We ran DFT-HSE06 on rhombohedral K₄ZnSb₂ (potassium zinc antimonide) (R3̄m) and found that its atomic volume is 44 A^3/atom.
We ran DFT-HSE06 on full-Heusler Co₂FeAl (-3.6% strain along the [001] axis, no transverse cell relaxation) and found that its DOS within ~0.2 eV of E_F is 0.176 states/eV per atom, its spin polarization near the Fermi level is 59.24 %, its max. atomic spin moment m_s is 3.151 μ_B, its strain energy is 12.89 meV atom⁻¹ and its σ_uniaxial (tensile > 0) is -11.31 GPa. Experiment gives CoFe0.5Al0.5 (Pm-3m) an ordered moment of 2.68 μB (film, 10 nm, for Fe, 300 K, XMCD sum rules).
We ran DFT-r2SCAN on TaNbAsSb (Imm2) and found that its DOS within ~0.4 eV of E_F is 0.303 states/eV per atom and its maximum zone-centre phonon frequency ω_max of the modelled cell is 259.5 cm^-1.
We ran DFT-PBEsol on orthorhombic HfGe₂ (hafnium germanide) (Cmcm) (under biaxial strain of -3% in the (010) plane) and found that its DOS within ~0.2 eV of E_F is 0.299 states/eV per atom, its strain energy is 25.39 meV atom⁻¹ and its mean in-plane stress (negative in compression) is -8.244 GPa.
We ran evGW0@PBEsol on tetragonal LaSi₂TaO₈ (I4̄m2) and found that its theoretical minimum direct band gap is 5.287 eV.
We ran HISS on Ba3Bi2 (P-3m1) and found that its theoretical band gap E_g is 0.8 eV.
When tetragonal In-Sn-Pb compound In₂SnPb (I4̄m2) is calculated with DFT-r2SCAN, the atomic volume is 28 A^3/atom.
We ran r²SCAN+D3(BJ) on trigonal ordered In₀.₅Ga₀.₅Se (P3m1) (+1.5% shear deformation between [112̄0] and [0001]) and found that its strain energy is 0.173 meV atom⁻¹ and its shear stress σ_s is 0.136 GPa.
When Cs2ScO6Cl (Fm-3m) is calculated with DFT-PBEsol, the wavenumber of the lowest-lying optical phonon at the Brillouin zone centre (negative if imaginary) is -511.6 cm^-1.
When Ir7Rh2 (P-31m) is calculated with MS0, the atomic volume is 14 A^3/atom.
We ran DFT-PBEsol on tetragonal Al₂B₃N₅ (I4̄m2) and found that its wavenumber of the lowest-lying optical phonon at the Brillouin zone centre (negative if imaginary) is 206.7 cm^-1.
We ran DFT-HSE06 on InAl2B2N5 (Imm2) (-3% uniaxial strain along [001]) and found that its atomic volume is 9 A^3/atom.
We ran DFT-PBEsol on hexagonal BaTiAs₂ (barium titanium arsenide) (P6₃/mmc) and found that its DOS within ~0.2 eV of E_F is 0.288 states/eV per atom, its G_VRH is 34.81 GPa, its E_VRH is 89.28 GPa, its elastic modulus C11 is 93.14 GPa, its elastic modulus C12 is 45.28 GPa and its elastic modulus C13 is 55.93 GPa.
When tetragonal Rh-Ni-Ir-Al compound Rh₄NiIrAl₆ (I4/mmm) is calculated with HSE03, the DOS within ~0.4 eV of E_F is 0.289 states/eV per atom.
When tetragonal ZnHfN₂ (zinc hafnium nitride) (I4̄2d) (under biaxial strain of +0.8% in the (001) plane) is calculated with HSEsol, the theoretical band gap E_g is 3.2 eV.
We ran DFT-HSE06 on LaCuO3 (R-3c) (+1.2% uniaxial strain along [11-20]) (remark: doubtful: it relaxed to a cell whose proportions differ from the given one's by over 8%) and found that its theoretical band gap E_g is 0.7 eV.
When tetragonal ZnScSe₂ (zinc scandium selenide) (P4/mmm) is calculated with PET-OMat-S (machine-learned potential), the G_VRH is 25.61 GPa, the E_VRH is 68.14 GPa, the elastic modulus C11 is 122.8 GPa, the elastic modulus C12 is 53.12 GPa, the elastic modulus C13 is 41.67 GPa and the elastic modulus C33 is 92.54 GPa.
We ran MS0 on SrPbF6 (P312) and found that its theoretical minimum direct band gap is 4.254 eV.
We ran PET-OMat-S (machine-learned potential) on orthorhombic Ti-Fe-In-Ga compound Ti₃Fe₆In₂Ga (Immm) and found that its aggregate shear-wave velocity V_S is 3.079 km/s and its Θ_D (elastic) is 427.5 K.
We ran DFT (LDA) on YInO3 (R3c) and found that its average electron effective mass is 0.39 m₀.
We ran DFT-PBEsol on tetragonal TiAl₂Si (titanium aluminum silicide) (I4/mmm) (in the unit cell of ZrAl₂Si) (remark: without LO-TO splitting) and found that its top zone-centre optical mode is 332 cm^-1.
We ran GFN1-xTB (tight binding) on PbSiGe6 (I-4) (+3% biaxial strain in the (001) plane) (remark: without LO-TO splitting) and found that its top zone-centre optical mode is 257 cm^-1.
We ran DFT-r2SCAN on hexagonal Ni-Sn compound Ni₂Sn₃ (P6₃/mmc) (remark: without LO-TO splitting) and found that its top zone-centre optical mode is 215 cm^-1.
We ran DFT-PBEsol on ScIn2N3 (P-3m1) (-2.25% biaxial strain in the (0001) plane, other dimensions held) and found that its theoretical minimum direct band gap is 1.403 eV.
When Ti2Cr (Cmcm) (at 4 GPa) is calculated with PET-OMAD-S (machine-learned potential), the wavenumber of the lowest-lying optical phonon at the Brillouin zone centre (negative if imaginary) is 127.3 cm^-1.
When NaCu2PSe4 (I-42m) is calculated with r²SCAN+D4+SOC, the directional harmonic mean hole mass ⟨1/m_h*⟩⁻¹ is 0.753 m₀.
When cubic Co-Fe-Ni compound Co₄FeNi₃ (Im3̄m) is calculated with DFT-r2SCAN, the DOS within ~0.2 eV of E_F is 0.875 states/eV per atom, the spin polarization near the Fermi level is -69.86 % and the max. atomic spin moment m_s is 2.998 μ_B.
We ran DFT-PBEsol on orthorhombic Ta-W-Ti compound TaW₂Ti (Imm2) (in the unit cell of TaW₂Mo) and found that its DOS within ~0.2 eV of E_F is 0.898 states/eV per atom and its mean carrier speed at the Fermi energy is 4.324 10⁵ m/s.
When Ir2CdAl (P4/mmm) is calculated with BLYP (remark: without LO-TO splitting), the top zone-centre optical mode is 300 cm^-1.
When tetragonal AlPSe₄ (I4̄) is calculated with MN12-SX, the theoretical band gap E_g is 2.4 eV.
We ran PBE0+SOC on monoclinic La₂HfO₅ (lanthanum hafnium oxide) (C2/c) and found that its theoretical band gap E_g is 5.6 eV.
When Hf2CuAg (Cmm2) is calculated with DFT-r2SCAN, the DOS within ~0.4 eV of E_F is 0.494 states/eV per atom, the maximum zone-centre phonon frequency ω_max of the modelled cell is 170.0 cm^-1 and the ΔE_mix vs. P4/nmm HfCu and P4/nmm HfAg is 18.07 meV atom⁻¹.